{"formula": "TmGaS3", "sg": "P21/m", "xc": "HSE06+D3", "volume [Å^3/atom]": 23.4}
{"formula": "Zr3O", "sg": "R32", "experimental value": "Zr3O (R-3c): volume = 17.83 Å³/atom (diffraction)", "xc": "DFT-LDA", "volume [Å^3/atom]": 17.0}
{"formula": "MgTaPd6", "sg": "P4/mmm", "xc": "r2SCAN meta-GGA", "volume [Å^3/atom]": 15.2}
{"formula": "Ni4Cu3", "sg": "I4/mmm", "xc": "r2SCAN meta-GGA", "volume [Å^3/atom]": 10.9}